Computed values

monoclinic titanium orthosilicate (space group P2, no. 3), -1.2% uniaxial strain parallel to [010]
functional: SCAN
calculated band gap: 4.07 eV

bcc copper
functional: PET-MAD-S 1.6 (machine-learned potential)
energy relative to the fcc structure: 34.97 meV/atom

tetragonal zirconium(IV) oxide, under biaxial strain of -2.4% in the (001) plane
functional: GGA-PBEsol
strain normal to the (001) plane: 1.186 %

Ta2Al3C4 (space group P63/mmc)
functional: SevenNet-l3i5 (machine-learned potential)
remark: without LO-TO splitting
top optical phonon: 858 cm-1

ZrSe2 (space group P42/nmc)
functional: r2SCAN meta-GGA
calculated band gap: 0.71 eV
experiment: ZrSe2 (P-3m1): band gap = 1.18 eV

rhombohedral sodium niobium selenide (NaNbSe3) (space group R3c, no. 161)
functional: MACE-MPA-0+D3(BJ) (machine-learned potential)
remark: without LO-TO splitting
top optical phonon: 255 cm-1

YH3 (space group Fm-3m), +2.4% biaxial strain in the (001) plane
functional: r2SCAN meta-GGA
volume: 8.7 Å³/atom
experiment: unstrained YH3 (P-3c1): volume = 9.57 Å³/atom (diffraction)

CaNb2O6 (space group Pbcn), -0.75% biaxial strain in the (001) plane
functional: DFT-LDA
energy relative to the unstrained cell: 0.984 meV/atom
mean in-plane stress, positive in tension: -1.434 GPa

trigonal AlB2N2P (space group P3m1, no. 156)
functional: GGA-PBEsol
energy of formation: -0.67 eV/atom

MoReS4 (space group P-6m2), on the lattice of MoReSe4
functional: rVV10
density of states within about 0.2 eV of the Fermi level: 0.417 states/eV per atom

Sr2HfSnO6 (space group Fm-3m)
functional: r2SCAN meta-GGA
mean electron mass: 0.36 m_e

spinel CdCr2S4 (space group Fd-3m), +0.75% biaxial strain in the (001) plane
functional: GGA-PBE
remark: doubtful
hole mass (harmonic mean over directions): 1.743 m_e

monoclinic tantalum tungsten platinum silicide (Ta2WPtSi4) (space group Pm, no. 6), -1.5% uniaxial strain parallel to [010]
functional: GGA-PBE
density of states within about 0.2 eV of the Fermi level: 0.573 states/eV per atom
energy relative to the unstrained cell: 0.625 meV/atom
uniaxial stress, positive in tension: -1.035 GPa

TiCoAl (space group P3m1)
functional: EAM (force field)
remark: doubtful: it relaxed to a cell whose proportions differ from the given one's by over 8%
volume: 15.1 Å³/atom

tetragonal barium tin titanium oxide (Ba2SnTiO6) (space group P4/mmm, no. 123), [100], [001] shear strain component = +3%
functional: PET-OMat-S (machine-learned potential)
energy relative to the unstrained cell: 3.960 meV/atom
shear stress: 3.042 GPa

orthorhombic Ir2NiCuAl4 intermetallic (space group Cmmm, no. 65), -1.2% uniaxial strain parallel to [010]
functional: GGA-PBE
volume: 13.2 Å³/atom

niobium tungsten sulfide (NbWS4), freestanding sheet
functional: GGA-PBEsol
work function: 5.94 eV

LaTiAl2O6 (space group I-42m), at 1.5 GPa
functional: PBE+U
largest spin moment on one atom: 0.903 μB

rhombohedral GeHgO3 (space group R32, no. 155)
functional: DFT-LDA
volume: 11.4 Å³/atom

tetragonal indium gallium nitride (InGaN2) (space group P4/mmm, no. 123), pressure: 10 GPa
functional: GFN1-xTB (tight binding)
volume: 11.7 Å³/atom

monoclinic Br2MnP2V (space group Pm, no. 6)
functional: GGA-PBEsol
density of states within about 0.2 eV of the Fermi level: 0.737 states/eV per atom
spin polarisation near the Fermi level: -48.11 %
largest spin moment on one atom: 1.643 μB

tetragonal CHfNTi (space group P4/mmm, no. 123)
functional: PET-OMAD-S (machine-learned potential)
shear modulus (Hill average): 176.2 GPa
Young's modulus (Hill average): 429.1 GPa
elastic constant C11: 500.4 GPa
elastic constant C12: 188.7 GPa
elastic constant C13: 94.57 GPa
elastic constant C33: 527.7 GPa

trigonal AlAs2Ga2P (space group P3m1, no. 156)
functional: GGA-PBEsol
lattice constant a: 3.955 Å
lattice constant c: 9.685 Å
density: 4.395 g/cm³
mean distance to the nearest neighbour: 2.406 Å

tetragonal ferrous tantalate (space group P42/mnm, no. 136), opposite spins on successive (001) layers
functional: r2SCAN meta-GGA
net moment: 0.00 μB/atom